Computed values

r²SCAN run on Ba4SbAsBr2 (space group I-4m2, tetragonal) finished: crystal density = 4.633 g/cm³, nearest-neighbor distance averaged over all atoms = 3.329 Å, a = 6.810 Å, c lattice constant = 14.00 Å, mean distance between the barium site and the 6 closest atoms = 3.441 Å
r2SCAN+D3(BJ) run on TiSe2 (space group P63mc) finished: crystal density = 5.134 g/cm³, nearest-neighbor distance averaged over all atoms = 2.546 Å, a = 3.536 Å, c lattice constant = 12.29 Å, minimum Ti–neighbor distance d_min = 2.544 Å [measured: TiSe2 (hexagonal, P-3m1): density = 5.26 g/cm³]
r²SCAN run on PtPdCdIn (space group Pmmm) finished: crystal density = 12.64 g/cm³, nearest-neighbor distance averaged over all atoms = 2.828 Å, a = 3.588 Å, unit-cell parameter b = 4.373 Å, c lattice constant = 4.426 Å, mean distance between the cadmium site and the 12 closest atoms = 2.929 Å
r²SCAN run on In2Ti2Al3Sb7 (space group R3m, rhombohedral) finished: crystal density = 4.986 g/cm³, nearest-neighbor distance averaged over all atoms = 2.722 Å, a = 4.520 Å, c lattice constant = 71.08 Å, mean distance between the titanium site and the 4 closest atoms = 2.781 Å
HSE06+D3 run on C2H4N2S2 (space group P21/c, monoclinic) finished: crystal density = 1.596 g/cm³, nearest-neighbor distance averaged over all atoms = 1.175 Å, a = 3.982 Å, unit-cell parameter b = 7.825 Å, c lattice constant = 8.421 Å, conventional unit cell angle β = 107.6 degrees
r²SCAN run on In4BiAs2Sb (space group C222), C222 order finished: crystal density = 5.997 g/cm³, nearest-neighbor distance averaged over all atoms = 2.728 Å, a = 6.380 Å, unit-cell parameter b = 19.10 Å, c lattice constant = 12.81 Å
r²SCAN run on LaPt2Sn2 (space group P4/nmm, tetragonal) finished: crystal density = 11.18 g/cm³, nearest-neighbor distance averaged over all atoms = 2.810 Å, a = 4.627 Å, c lattice constant = 10.63 Å, mean radius of the first coordination shell around the tin site = 2.672 Å
r²SCAN run on Ni2TlSe2 (space group I4/mmm) finished: crystal density = 7.917 g/cm³, nearest-neighbor distance averaged over all atoms = 2.561 Å, a = 3.878 Å, c lattice constant = 13.38 Å, mean distance between the nickel site and the 8 closest atoms = 2.546 Å [measured: a = 3.888, c = 13.413 Å (diffraction)]
HSE06+D3 run on La2GeBr2 (space group R-3m, rhombohedral) finished: crystal density = 4.996 g/cm³, nearest-neighbor distance averaged over all atoms = 3.071 Å, a = 4.406 Å, c lattice constant = 30.27 Å, mean distance between the germanium site and the 6 closest atoms = 3.058 Å
HSE06 run on Mg2Si2SbPAs2 (space group P1, triclinic) finished: crystal density = 3.512 g/cm³, nearest-neighbor distance averaged over all atoms = 2.412 Å, a = 5.984 Å, unit-cell parameter b = 5.987 Å, c lattice constant = 10.76 Å, mean distance between the silicon site and the 4 closest atoms = 2.384 Å
HSE06 run on Sr4SbPBr2 (space group P21/m, monoclinic) finished: crystal density = 3.929 g/cm³, nearest-neighbor distance averaged over all atoms = 3.125 Å, a = 9.156 Å, unit-cell parameter b = 4.612 Å, c lattice constant = 13.27 Å, conventional unit cell angle β = 91.05 degrees
PBEsol run on ScSbSe3 (space group Cc, monoclinic) finished: crystal density = 5.090 g/cm³, nearest-neighbor distance averaged over all atoms = 2.716 Å, a = 12.68 Å, unit-cell parameter b = 6.655 Å, c lattice constant = 6.924 Å, conventional unit cell angle β = 115.6 degrees
rev-vdW-DF2 run on Ti2VSe6 (space group C2/m, monoclinic) finished: crystal density = 5.326 g/cm³, nearest-neighbor distance averaged over all atoms = 2.521 Å, a = 16.00 Å, unit-cell parameter b = 3.440 Å, c lattice constant = 7.447 Å, conventional unit cell angle β = 109.3 degrees
rVV10 run on C4N5O3 (space group P-1, triclinic), under an applied pressure of 4.5 GPa finished: crystal density = 2.329 g/cm³, nearest-neighbor distance averaged over all atoms = 1.335 Å, mean distance between the oxygen site and the 2 closest atoms = 1.385 Å
r²SCAN run on PbHg4S5 (space group P3m1, trigonal) finished: crystal density = 6.992 g/cm³, nearest-neighbor distance averaged over all atoms = 2.597 Å, a = 4.221 Å, c lattice constant = 36.01 Å, mean distance between the lead site and the 4 closest atoms = 2.846 Å
PBEsol run on MnAu2 (space group I4/mmm, tetragonal) finished: crystal density = 15.53 g/cm³, nearest-neighbor distance averaged over all atoms = 2.737 Å, a = 3.338 Å, mean distance between the gold site and the 10 closest atoms = 2.790 Å [measured: density = 15.33 g/cm³ (body-centred tetragonal, powder, Debye-Scherrer X-ray diffraction), a = 3.363 Å (body-centred tetragonal, powder, Debye-Scherrer X-ray diffraction)]
r²SCAN run on V2MoO6 (space group P-31m, trigonal) finished: crystal density = 5.390 g/cm³, nearest-neighbor distance averaged over all atoms = 1.952 Å, a = 4.853 Å, c lattice constant = 4.438 Å, mean distance between the vanadium site and the 6 closest atoms = 1.951 Å
r²SCAN run on Au7Al (space group P-1, triclinic) finished: crystal density = 16.89 g/cm³, nearest-neighbor distance averaged over all atoms = 2.628 Å, a = 5.342 Å, unit-cell parameter b = 5.345 Å, c lattice constant = 5.525 Å, mean distance between the gold site and the 12 closest atoms = 2.952 Å
r²SCAN run on Ta5Cu (space group C2/m, monoclinic) finished: crystal density = 15.49 g/cm³, nearest-neighbor distance averaged over all atoms = 2.722 Å, a = 9.490 Å, unit-cell parameter b = 2.895 Å, c lattice constant = 8.370 Å, conventional unit cell angle β = 115.4 degrees
PBEsol run on V5CuFe4 (space group P4/mmm) finished: crystal density = 7.760 g/cm³, nearest-neighbor distance averaged over all atoms = 2.447 Å, a = 2.740 Å, c lattice constant = 15.44 Å, mean distance between the copper site and the 8 closest atoms = 2.592 Å
HSE06 run on Hf3SiO8 (space group I-42m, tetragonal) finished: crystal density = 9.075 g/cm³, nearest-neighbor distance averaged over all atoms = 1.879 Å, a = 4.935 Å, c lattice constant = 10.39 Å, mean radius of the first coordination shell around the hafnium site = 2.106 Å
r2SCAN+rVV10 run on WPtS3Se (space group Pm, monoclinic) finished: crystal density = 7.712 g/cm³, nearest-neighbor distance averaged over all atoms = 2.386 Å, a = 5.907 Å, unit-cell parameter b = 3.342 Å, c lattice constant = 6.045 Å, conventional unit cell angle β = 91.25 degrees
PBEsol run on CoRh6Pd (space group P4/mmm, tetragonal) finished: crystal density = 12.20 g/cm³, nearest-neighbor distance averaged over all atoms = 2.626 Å, a = 5.328 Å, c lattice constant = 3.753 Å, mean distance between the palladium site and the 12 closest atoms = 2.682 Å
r²SCAN run on Cs2PbF6 (space group Fm-3m) finished: crystal density = 4.935 g/cm³, nearest-neighbor distance averaged over all atoms = 2.341 Å, a = 9.245 Å, mean distance between the lead site and the 6 closest atoms = 2.074 Å
r²SCAN run on CoFe (space group P-3m1) (remark: not the ground state) finished: crystal density = 8.391 g/cm³, nearest-neighbor distance averaged over all atoms = 2.465 Å, a = 2.495 Å, c lattice constant = 8.426 Å, mean distance between the iron site and the 12 closest atoms = 2.547 Å [measured: CoFe (wairauite, Pm-3m): density = 8.2 g/cm³]
r2SCAN+D3(BJ) run on Ta2Sn3S10 (space group P-3m1, trigonal) finished: crystal density = 5.357 g/cm³, nearest-neighbor distance averaged over all atoms = 2.523 Å, a = 3.544 Å, c lattice constant = 29.60 Å, mean distance between the sulfur site and the 3 closest atoms = 2.523 Å
r²SCAN run on Zr4Mo3 (space group I4/mmm, tetragonal) finished: crystal density = 7.960 g/cm³, nearest-neighbor distance averaged over all atoms = 2.835 Å, a = 3.294 Å, c lattice constant = 25.10 Å, mean distance between the zirconium site and the 8 closest atoms = 3.030 Å
r²SCAN run on RuCuZn2 (space group P42/mmc, tetragonal) finished: crystal density = 9.399 g/cm³, nearest-neighbor distance averaged over all atoms = 2.557 Å, a = 6.088 Å, c lattice constant = 5.632 Å
r²SCAN run on TiTa2Mo (space group Pm-3m, cubic) finished: crystal density = 12.26 g/cm³, nearest-neighbor distance averaged over all atoms = 2.777 Å, a = 6.494 Å
r²SCAN run on LaYLiAl (space group P4mm, tetragonal) finished: crystal density = 4.063 g/cm³, nearest-neighbor distance averaged over all atoms = 3.182 Å, a = 3.668 Å, c lattice constant = 7.950 Å, mean distance between the lithium site and the 13 closest atoms = 3.475 Å
r²SCAN run on SrIn4As2 (space group C2/m, monoclinic) finished: crystal density = 6.085 g/cm³, nearest-neighbor distance averaged over all atoms = 2.856 Å, a = 11.94 Å, unit-cell parameter b = 3.961 Å, c lattice constant = 9.061 Å, conventional unit cell angle β = 117.4 degrees
PBEsol run on L21 MnCo2Si, +1.2% biaxial strain parallel to (001) finished: crystal density = 7.686 g/cm³, nearest-neighbor distance averaged over all atoms = 2.416 Å, shortest center-to-vertex distance in the Si coordination polyhedron = 2.416 Å, distance from Si to its farthest first-shell neighbor = 2.416 Å, out-of-plane strain ε_⊥ for the (001) orientation = -1.279 %